[HSE06 hybrid DFT] ordered Ta0.5Nb0.5Zn (P4/mmm): density of states within about 0.2 eV of the Fermi level = 0.348 states/eV per atom
[SevenNet-0 (machine-learned potential)] BeCdGe2Bi4 (I-4): elastic constant C44 = 6.32 GPa, Poisson's ratio (Hill average) = 0.424, longitudinal speed of sound in a polycrystal = 2.501 km/s, transverse speed of sound in a polycrystal = 0.910 km/s, elastic Debye temperature = 96.20 K
[PET-OMat-S (machine-learned potential)] D019 SnFe3, uniaxial [1-100] strain of +1%, laterally clamped (remark: without LO-TO splitting): highest zone-center phonon frequency = 261 cm⁻¹
[DFT (PBEsol)] TaZrBa2O6 (Fm-3m), keeping the Ba2TiTaO6 lattice: resistivity at 300 K = 11.9 μΩ cm
[HSE06+D3(BJ)] bromine pentafluoride (Cmc21), under an applied pressure of 1.5 GPa: lowest optical phonon at the zone centre (negative if imaginary) = -36.86 cm⁻¹
[PET-MAD-S 1.6 (machine-learned potential)] In3NAs2 (P3m1), -2% biaxial strain in the (10-10) plane: lowest optical phonon at the zone centre (negative if imaginary) = 31.98 cm⁻¹
[SOGGA] ordered BeSiAs1.5P0.5 (C2): calculated band gap = 0.78 eV
[DFT (PBEsol)] ordered InTe0.5S0.5 (Pmn21), uniaxial strain ε = -1% along [001] (remark: doubtful: it relaxed to a cell whose proportions differ from the given one's by over 8%): static dielectric constant = 22.7
[PBEsol+SOC] TiAg3NaS4 (P-43m): hole mass (harmonic mean over directions) = 0.705 m_e
[r²SCAN+D3(BJ)] InSbS3 (Cmc21), uniaxial strain ε = -2.4% along [010] (remark: without LO-TO splitting): highest zone-center phonon frequency = 318 cm⁻¹
[PET-MAD-S 1.6 (machine-learned potential)] PdMoZr2 (P4/mmm): formation energy = -0.41 eV per atom
[DFT (PBEsol)] VTa5 (Cmmm), +2.25% biaxial strain parallel to (010), zero out-of-plane strain (remark: without LO-TO splitting): highest zone-center phonon frequency = 202 cm⁻¹
[HSE06 hybrid DFT] LaPt2GaGe (I4mm): volume = 19.7 Å³ per atom
[r2SCAN meta-GGA] ordered Ba0.25Sr0.75Si0.25Ge0.75 (Pmm2): lattice constant a = 4.178 Å, lattice constant b = 4.882 Å, lattice constant c = 11.62 Å, density = 4.527 g/cm³, mean distance to the nearest neighbour = 2.959 Å
[DD-r²SCANH] ZnK2O2 (I4/mmm): calculated band gap = 5.16 eV
[WC] cubic FeVSb: volume = 15.7 Å³ per atom
[optPBE-vdW] LaInRb2S4 (P2/m): volume = 28.8 Å³ per atom
[r2SCAN meta-GGA] LaYV2O8 (I-4): volume = 12.6 Å³ per atom
[DFT (PBEsol)] molybdenum trioxide (Pbcm): volume = 14.0 Å³ per atom [lab value: MoO3 (Pnma): volume 12.69 Å³/atom (diffraction)]
[r2SCAN meta-GGA] Cu2SnTe3 (Imm2), +2% biaxial strain in the (010) plane: density of states within about 0.2 eV of the Fermi level = 0.121 states/eV per atom, energy relative to the unstrained cell = 6.870 meV/atom, mean in-plane stress, positive in tension = 1.864 GPa
[r2SCAN meta-GGA] HfGe (P63/mmc): density of states within about 0.2 eV of the Fermi level = 0.127 states/eV per atom, Drude plasma energy (mean over directions) = 2.752 eV, Drude plasma energy (along c) = 3.243 eV, resistivity times mean free path, ρλ (mean over directions) = 47.44 10⁻¹⁶ Ω m², resistivity times mean free path, ρλ (in the basal plane) = 56.53 10⁻¹⁶ Ω m², resistivity times mean free path, ρλ (along c) = 35.90 10⁻¹⁶ Ω m²
[DFT (PBEsol)] zinc-blende magnesium selenide (remark: without LO-TO splitting): highest zone-center phonon frequency = 271 cm⁻¹
[PET-MAD-S 1.6 (machine-learned potential)] Bi2SnIn2 (C2/m), +0.5% biaxial strain parallel to (100) (remark: doubtful: it relaxed to a cell whose proportions differ from the given one's by over 8%): energy relative to the unstrained cell = -0.005 meV/atom, mean in-plane stress, positive in tension = -0.010 GPa
[DFT (PBEsol)] AgCs2Cl (R3m): bulk modulus = 10 GPa